Calculated properties

formula & symmetry & case & method & remark & result & experiment \\
\hline
MnSeF & P3m1 & +0.75% shear strain between [11-20] and [1-100] & LDA & - & density of electronic states g(E) within roughly 0.2 eV on either side of the Fermi level 0.436 states/eV per atom; average Fermi velocity 2.653 10⁵ m/s; spin polarisation of the electronic states near the Fermi level 65.09 %; maximum local spin moment 3.823 μ_B; E(ε) − E(0) 0.072 meV atom⁻¹; shear stress τ 0.190 GPa & - \\
rhombohedral ordered InSe0.75S0.25 & R3m & - & r2SCAN+D3(BJ) & - & V/N 28.7 Å^3/atom & - \\
1T-PdSe2 & P-3m1 & - & HSE06 & - & V/N 20.3 Å^3/atom & PdSe2 (Pbca): volume = 21.20 Å³/atom (diffraction) \\
trigonal ZrLi2F6 & - & - & M05-2X & - & computed min. direct gap 13.27 eV & - \\
Na2CdZn3AlGaO8 & P1 & - & PBEsol & - & density ρ 4.745 g/cm³; mean nearest-neighbour (NN) spacing 1.916 angstrom; a 5.298 angstrom; cell parameter along the b axis 5.558 angstrom; c-axis lattice parameter 6.883 angstrom; avg. 1NN shell distance (O site) 2.013 angstrom & - \\
MgTaCo2 & P4/mmm & - & r2SCAN & - & lowest zone-center optical phonon frequency (negative if imaginary) 152.3 cm-1 & - \\
CsNaSn2Sb2 & P-3m1 & - & WC & - & V/N 34.7 Å^3/atom & - \\
CsRbNaAlH6 & F-43m & - & HLE16 & - & direction-averaged optical dielectric constant 2.897; orientationally averaged refractive index in the long-wavelength limit 1.702; optical birefringence (extraordinary minus ordinary) 0.000 & - \\
monoclinic ordered Ca2CuSb0.5As0.5Bi & Cm & - & r2SCAN+SOC & doubtful: it includes the strain energy of another functional's geometry & formation energy from the elements -0.77 eV per atom & - \\
tetragonal Ag3Ni & I4/mmm & - & r2SCAN & - & resistivity ρ at 300 K 3.3 μΩ·cm & - \\
orthorhombic AlGa2NP2 & Imm2 & at 8 GPa & HSE06 & - & computed band gap 1.30 eV & - \\
monoclinic ordered Ba0.25Sr0.75AgSb & C2/m & - & PBEsol & - & modulus of rigidity (Hill average) 29.58 GPa; polycrystalline Young's modulus (Hill) 73.49 GPa; Poisson's ratio (Hill) 0.242; longitudinal sound velocity vl (polycrystalline) 3.664 km s⁻¹; transverse wave speed cT in a polycrystalline solid 2.137 km s⁻¹; θD from elastic constants 231.9 K & - \\
rhombohedral Pt4Ru & R-3m & - & LDA & - & density of electronic states g(E) within roughly 0.2 eV on either side of the Fermi level 1.400 states/eV per atom & - \\
rhombohedral PtBa2Se & R-3m & - & PBEsol & - & single-crystal elastic constant C13 32.58 GPa; single-crystal elastic constant C33 59.54 GPa; single-crystal elastic constant C44 29.84 GPa; Poisson's ratio (Hill) 0.288; longitudinal sound velocity vl (polycrystalline) 3.163 km s⁻¹; transverse wave speed cT in a polycrystalline solid 1.726 km s⁻¹ & - \\
cubic Li2RbSb & Fm-3m & - & HSE12 & without LO-TO splitting & highest optical phonon frequency at Γ 230 cm-1 & - \\
WMo2Cr & F-43m & -2.25% biaxial strain in the (001) plane & r2SCAN & - & lowest zone-center optical phonon frequency (negative if imaginary) 182.1 cm-1 & - \\
Hf2ZrTi3N6 & C2/m & at 12 GPa & LDA & - & V/N 9.9 Å^3/atom & - \\
rhombohedral BiFeLa3 & R3m & - & vdW-DF3-opt1 & - & density of electronic states g(E) within roughly 0.2 eV on either side of the Fermi level 0.867 states/eV per atom & - \\
cubic Tl2SiF6 & - & - & HSE06+BSE & - & index of refraction at 589 nm (excitons included) 1.778 & refractive index = 1.546 (powder, at 589 nm, grain immersion in white light) \\
orthorhombic CuPdSc & Cmcm & - & r2SCAN & - & electron-phonon mass enhancement parameter λ 0.334; conduction-electron mean free path at room temperature 7.439 nm & - \\
tetragonal Bi3GaHf2 & P-4m2 & at 3 GPa & r2SCAN & - & a 4.002 angstrom; c-axis lattice parameter 8.739 angstrom; density ρ 12.50 g/cm³; mean nearest-neighbour (NN) spacing 2.956 angstrom; avg. 1NN shell distance (Bi site) 3.157 angstrom & - \\
orthorhombic Al3Sr2Ge & Pmm2 & - & r2SCAN & - & a 4.408 angstrom; cell parameter along the b axis 4.818 angstrom; c-axis lattice parameter 7.608 angstrom; density ρ 3.379 g/cm³; mean nearest-neighbour (NN) spacing 2.845 angstrom & - \\
monoclinic CuYO2 & C2/m & - & r2SCAN & - & direction-averaged optical dielectric constant 4.633; orientationally averaged refractive index in the long-wavelength limit 2.152 & - \\
monoclinic FeC2N2S2 & C2/m & - & r2SCAN & not the ground state & net spin moment 0.57 Bohr magnetons per atom & - \\